When Er2O5V (Pnma, orthorhombic) is calculated with r2SCAN+U (remark: 4f levels left out), the calculated E_g is 1.76 eV.
When Mo3NaRe3Se2Te6 (R3, rhombohedral) is calculated with hybrid DFT (HSE06), the calculated E_g is 1.43 eV.
When NaCl-type calcium telluride is calculated with evGW0, the calculated E_g is 3.49 eV. Measurements on it find an optical gap of 4.1 eV.
When IrO6RhTe (P42nm, tetragonal) is calculated with hybrid DFT (HSE06), the calculated E_g is 1.10 eV.